Computed values

AM05 run on layered double perovskite BaLaCo2O6 (remark: doubtful: it includes the strain energy of another functional's geometry) finished: formation energy from the elements = -2.04 eV/atom
PET-OMAD-S (machine-learned potential) run on Hf2ZrN2 (space group No. 166), -2.4% biaxial strain in the (10-10) plane finished: mean atomic volume = 13.4 Å^3/atom
PBEsol+D3(BJ) run on Na3OCl (space group Pm-3m) finished: mean atomic volume = 17.1 Å^3/atom [experiment: volume 18.18 Å³/atom (diffraction)]
PET-OMAD-S (machine-learned potential) run on InGaAlP3 (space group No. 44) finished: Debye temperature from elastic wave velocities = 364.8 K
WC run on alpha-quartz SiO2 (space group P3221), +1% uniaxial strain along [0001] finished: calculated band gap = 5.71 eV [experiment: unstrained SiO2 (α-quartz, P3121): band gap 8.9 eV]
HSE06@PBE run on ordered Sn0.5Si0.5O2 (space group No. 9), -1.5% uniaxial strain along [100] finished: calculated band gap = 4.52 eV
DFT-PBE run on Ge2Sb2S2Te3 (space group No. 8), at 6 GPa (remark: doubtful: the gap is so narrow that the bands may be crossed or inverted) finished: calculated band gap = 0.05 eV
SevenNet-0 (machine-learned potential) run on Pb3SiO8 (space group C2/m) finished: mean atomic volume = 12.8 Å^3/atom
DFT-PBE run on VBGe2 (space group No. 160) finished: electronic DOS in a window of about ±0.2 eV centered on the Fermi energy = 0.426 states/eV per atom, mean magnitude of the group velocity on the Fermi surface = 5.111 10⁵ m/s
PBE+D3(BJ) run on wurtzite gallium monoarsenide, -2.4% biaxial strain in the (0001) plane finished: mean atomic volume = 22.3 Å^3/atom [experiment: unstrained GaAs (F-43m): volume 22.59 Å³/atom (diffraction)]
EAM (force field) run on Ni2Cu5 (space group No. 12) finished: mean atomic volume = 11.7 Å^3/atom
PET-OMAD-S (machine-learned potential) run on InGa2PBi2 (space group No. 119), +1.5% biaxial strain in the (001) plane finished: mean atomic volume = 29.5 Å^3/atom